Calculated properties

Experimentally, HfN (Fm-3m) has a bulk modulus of 260 GPa. PBEsol gives rocksalt HfN a bulk modulus of 294 GPa. PBEsol gives TaTi3C4 (space group Pm-3m) a bulk modulus of 289 GPa.